Calculated properties

- Rh$_{2}$VSn in I4/mmm: vdW-DF3-opt2 formation energy per atom -0.4 eV/atom
- FeB-type manganese monoboride: r²SCAN formation energy per atom -0.5 eV/atom [observed: formation enthalpy -75.3 kJ/mol (orthorhombic, 298.15 K)]
- cubic Laves phase GdFe$_{2}$: PBE V/N 16 A^3/atom
- zinc-blende cadmium(II) selenide: r²SCAN G$_{iso}$ 15.3 GPa, polycrystalline Young's modulus E 41.7 GPa, aggregate Poisson's ratio 0.365, single-crystal elastic constant C11 62.9 GPa, single-crystal elastic constant C12 45.7 GPa, single-crystal elastic constant C13 45.7 GPa [observed: CdSe (F-43m): Young's modulus 53 GPa (film, on GaSb (211)B substrate, nanoindentation); CdSe (P63mc): shear modulus 15 GPa (polycrystal, 298 K), Poisson's ratio 0.38 (polycrystal, 295 K, from pulse-echo speeds of sound)]
- quartz-type germanium(IV) oxide: BLYP cell length a 5.173 Å, lattice parameter c 5.822 Å [observed: a = 4.986, c = 5.647 Å (hexagonal)]
- perovskite potassium zinc trifluoride in Pm$\bar{3}$m: LDA high-frequency dielectric constant ε$_{∞}$ 2.46 [observed: electronic permittivity 2.34 (cubic perovskite)]
- LuNi2B2C in I4/mmm: optB86b-vdW V/N 10 A^3/atom
- B2 YMg in Pm-3m: HSE06 V/N 28 A^3/atom [observed: volume 27.37 Å³/atom (diffraction)]